| formula | symmetry | system | method | result | observed |
|---|---|---|---|---|---|
| CuAu-type In$_{0.5}$Ga$_{0.5}$P | - | - | LDA | elastic constant C33 116.7 GPa; elastic constant C44 54.11 GPa; Poisson's ratio (Hill average) 0.268; Vickers hardness (empirical estimate) 6.374 GPa; longitudinal speed of sound in a polycrystal 5.405 km/s; transverse speed of sound in a polycrystal 3.043 km/s | - |
| CdZnTe2 | P-4m2 | - | GGA-PBE | elastic constant C33 54.14 GPa; elastic constant C44 22.83 GPa; Poisson's ratio (Hill average) 0.308; longitudinal speed of sound in a polycrystal 3.354 km/s; transverse speed of sound in a polycrystal 1.765 km/s; elastic Debye temperature 183.6 K | - |
| CaFCl | P4/nmm | - | LDA | elastic constant C33 89.27 GPa; elastic constant C44 41.13 GPa; Poisson's ratio (Hill average) 0.284; longitudinal speed of sound in a polycrystal 6.001 km/s; transverse speed of sound in a polycrystal 3.298 km/s; elastic Debye temperature 435.6 K | - |
| NaMgAs | P4/nmm | - | GGA-PBEsol | elastic constant C33 65.86 GPa; elastic constant C44 15.98 GPa; Poisson's ratio (Hill average) 0.250; longitudinal speed of sound in a polycrystal 4.619 km/s; transverse speed of sound in a polycrystal 2.668 km/s; elastic Debye temperature 311.1 K | - |
| AlB2-type HfB2 | P6/mmm | - | GGA-PBEsol | elastic constant C33 478.1 GPa; elastic constant C44 280.0 GPa; Poisson's ratio (Hill average) 0.134; longitudinal speed of sound in a polycrystal 7.316 km/s; transverse speed of sound in a polycrystal 4.756 km/s; elastic Debye temperature 727.3 K | Poisson's ratio = 0.12 (polycrystal), Debye temperature = 550 K |
| In4TeSe2S | P3m1 | - | PBE+D3(BJ) | elastic constant C33 36.85 GPa; elastic constant C44 8.31 GPa | - |
| hexagonal ZnTe | P6$_{3}$mc | - | GGA-PBE | elastic constant C33 86.99 GPa; elastic constant C44 18.30 GPa; Poisson's ratio (Hill average) 0.282; longitudinal speed of sound in a polycrystal 3.647 km/s; transverse speed of sound in a polycrystal 2.011 km/s; elastic Debye temperature 215.8 K | ZnTe (F-43m): Poisson's ratio = 0.3 (isotropic average of measured elastic constants), longitudinal speed of sound = 3.8 km/s (298 K), Debye temperature = 220 K (from elastic constants, from measured elastic constants) |
| NaZnAs | P4/nmm | - | GGA-PBEsol | elastic constant C33 67.89 GPa; elastic constant C44 21.52 GPa; Poisson's ratio (Hill average) 0.267; longitudinal speed of sound in a polycrystal 4.046 km/s; transverse speed of sound in a polycrystal 2.282 km/s; elastic Debye temperature 278.6 K | - |
| rutile GeO$_{2}$ | P4$_{2}$/mnm | - | r2SCAN+D3(BJ)-ATM | elastic constant C33 591.4 GPa; elastic constant C44 160.5 GPa; Poisson's ratio (Hill average) 0.255; longitudinal speed of sound in a polycrystal 8.542 km/s; transverse speed of sound in a polycrystal 4.896 km/s; elastic Debye temperature 771.2 K | C33 = 599.4 GPa (single crystal, ultrasonics), C44 = 161.5 GPa (single crystal, ultrasonics), Poisson's ratio = 0.26 (tetragonal), longitudinal speed of sound = 8.56 km/s (rutile, 293 K, Hill average of single-crystal elastic constants, ultrasonic pulse), transverse speed of sound = 4.9 km/s (rutile, 298 K), Debye temperature = 870 K (tetragonal) |
| AgTl | P4/mmm | - | LDA | elastic constant C33 78.82 GPa; elastic constant C44 3.99 GPa; Poisson's ratio (Hill average) 0.471; longitudinal speed of sound in a polycrystal 2.460 km/s; transverse speed of sound in a polycrystal 0.576 km/s; elastic Debye temperature 71.39 K | - |
| InGa$_{2}$Al$_{3}$N$_{6}$ | P31m | - | r2SCAN+D3(BJ) | elastic constant C33 380.8 GPa; elastic constant C44 94.61 GPa; Poisson's ratio (Hill average) 0.268; Vickers hardness (empirical estimate) 16.34 GPa; longitudinal speed of sound in a polycrystal 8.192 km/s; transverse speed of sound in a polycrystal 4.613 km/s | - |
| Li$_{3}$Ga | Fm$\bar{3}$m | - | GGA-PBE | elastic constant C33 34.95 GPa; elastic constant C44 30.14 GPa; Poisson's ratio (Hill average) 0.235 | - |
| wurtzite CdTe | P63mc | - | GGA-PBEsol | elastic constant C33 71.32 GPa; elastic constant C44 11.80 GPa; Poisson's ratio (Hill average) 0.351; longitudinal speed of sound in a polycrystal 3.218 km/s; transverse speed of sound in a polycrystal 1.540 km/s; elastic Debye temperature 158.8 K | CdTe (zincblende, F-43m): Poisson's ratio = 0.41, longitudinal speed of sound = 3.4 km/s (300 K), transverse speed of sound = 1.7 km/s (300 K), Debye temperature = 160 K (calorimetric, low-temperature limit) |
| Mg$_{2}$PBr | R3m | - | PBE+D3(BJ) | elastic constant C33 36.36 GPa; elastic constant C44 8.23 GPa; Poisson's ratio (Hill average) 0.341; longitudinal speed of sound in a polycrystal 4.339 km/s; transverse speed of sound in a polycrystal 2.131 km/s; elastic Debye temperature 239.1 K | - |
| HfPI | P3m1 | - | PBE+D3(BJ) | elastic constant C33 48.10 GPa; elastic constant C44 14.55 GPa; Poisson's ratio (Hill average) 0.202 | - |
| ordered GaP$_{0.5}$As$_{0.5}$ | P3m1 | - | GGA-PBEsol | elastic constant C33 170.6 GPa; elastic constant C44 38.17 GPa; Poisson's ratio (Hill average) 0.244; Vickers hardness (empirical estimate) 7.122 GPa; longitudinal speed of sound in a polycrystal 5.402 km/s; transverse speed of sound in a polycrystal 3.143 km/s | - |
| ordered Sc$_{0.5}$In$_{0.5}$N | R$\bar{3}$m | - | WC | elastic constant C33 357.5 GPa; elastic constant C44 89.60 GPa | - |
| Sc$_{5}$AlN$_{6}$ | P3m1 | in the Ga$_{5}$AlN$_{6}$ lattice | GGA-PBEsol | elastic constant C33 269.1 GPa; elastic constant C44 30.16 GPa; Poisson's ratio (Hill average) 0.469; longitudinal speed of sound in a polycrystal 7.907 km/s; transverse speed of sound in a polycrystal 1.913 km/s; elastic Debye temperature 290.5 K | - |
| ordered Cd$_{0.5}$Zn$_{0.5}$Se | P$\bar{4}$m2 | - | GGA-PBE | elastic constant C33 67.89 GPa; elastic constant C44 27.27 GPa; Poisson's ratio (Hill average) 0.325; longitudinal speed of sound in a polycrystal 3.822 km/s; transverse speed of sound in a polycrystal 1.948 km/s; elastic Debye temperature 217.7 K | - |
| Cd2SeTe | P3m1 | - | GGA-PBEsol | elastic constant C33 75.59 GPa; elastic constant C44 11.73 GPa; Poisson's ratio (Hill average) 0.361; longitudinal speed of sound in a polycrystal 3.355 km/s; transverse speed of sound in a polycrystal 1.565 km/s; elastic Debye temperature 166.6 K | - |
| InSbSe$_{2}$Te | R3m | in the BiSbSe$_{2}$Te lattice | PBE+D3(BJ) | elastic constant C33 19.11 GPa; elastic constant C44 4.55 GPa; Poisson's ratio (Hill average) 0.332 | - |
| Ga$_{2}$NP | P$\bar{4}$m2 | - | LDA | elastic constant C33 172.9 GPa; elastic constant C44 86.84 GPa; Poisson's ratio (Hill average) 0.267; Vickers hardness (empirical estimate) 10.66 GPa; longitudinal speed of sound in a polycrystal 6.607 km/s; transverse speed of sound in a polycrystal 3.723 km/s | - |
| Cu$_{2}$ZnSiSe$_{4}$ | I$\bar{4}$ | - | GGA-PBEsol | elastic constant C33 98.96 GPa; elastic constant C44 41.92 GPa; Poisson's ratio (Hill average) 0.316; longitudinal speed of sound in a polycrystal 4.630 km/s; transverse speed of sound in a polycrystal 2.400 km/s; elastic Debye temperature 291.1 K | - |
| YNi$_{2}$Si$_{2}$ | I4/mmm | - | GGA-PBEsol | elastic constant C33 239.2 GPa; elastic constant C44 89.35 GPa; Poisson's ratio (Hill average) 0.284; longitudinal speed of sound in a polycrystal 6.443 km/s; transverse speed of sound in a polycrystal 3.538 km/s; elastic Debye temperature 480.9 K | - |